{"compound": "orthorhombic Al5NP4", "space_group": "Imm2", "system": "(100) facet, 7.5 Å thin film", "method": "HSE06@PBE", "E_vac − E_CBM [eV]": 3.89}
{"compound": "In3AlP4", "space_group": "P3m1", "system": "(11-20) surface, 6.1 Å film", "method": "RPBE", "calculated Eg [eV]": 1.29, "experiment": "In3AlP4 (alloy, P63mc): band gap = 2.05 eV (nanostructure, 300 K, cathodoluminescence)"}
{"compound": "beta-lead difluoride", "system": "(111) facet, 3.5 Å thin film", "method": "PBE", "calculated minimum direct energy gap [eV]": 4.272, "experiment": "bulk PbF2 (cubic, Fm-3m): band gap = 5.0 eV"}
{"compound": "L10 NiZn", "space_group": "P4/mmm", "system": "(110) surface, 9.6 Å film", "method": "PBE", "mean nearest-neighbor separation [Å]": 2.489, "distance between the top and bottom atomic planes of the slab [Å]": 7.860, "closest atom–atom distance [Å]": 2.440}
{"compound": "trigonal SnGeSi4", "space_group": "P3m1", "system": "(11-20) facet, 8.1 Å layer with hydrogen surface passivation", "method": "HSE06@PBE", "calculated Eg [eV]": 1.79}
{"compound": "tetragonal MgHg2", "space_group": "I4/mmm", "system": "(110) facet, 5.5 Å thin film", "method": "PBE", "mean nearest-neighbor separation [Å]": 2.989, "distance between the top and bottom atomic planes of the slab [Å]": 3.122, "closest atom–atom distance [Å]": 2.989}
{"compound": "monoclinic SnPtS4", "space_group": "P2/m", "method": "PBE0@PBE", "calculated Eg [eV]": 1.91}
{"compound": "tetragonal BaIn4", "space_group": "I4/mmm", "method": "r2SCAN", "DOS near EF (about ±0.2 eV) [states/eV per atom]": 0.225}
{"compound": "tetragonal BaSrRuO4", "space_group": "I4mm", "system": "(100) facet, 3.9 Å thin film", "method": "MACE-MPA-0 (machine-learned potential)", "surface energy [J/m2]": 0.70}
{"compound": "delta-Al3Ni2", "space_group": "P-3m1", "system": "(0001) surface, 9.8 Å film", "method": "r2SCAN", "remark": "doubtful: it includes the strain energy of another functional's geometry", "surface energy [J/m2]": 1.85}
{"compound": "monoclinic Al2InB3Sb3As3", "space_group": "Cm", "method": "PBEsol", "V/N [Å^3/atom]": 21.3}
{"compound": "In", "system": "(111) film, about 9 Å thick, with W for the outermost In", "method": "PBEsol", "mean nearest-neighbor separation [Å]": 2.816, "thickness between the outermost atoms [Å]": 6.515, "distance from a substituted site to the nearest host atom in the film [Å]": 2.684}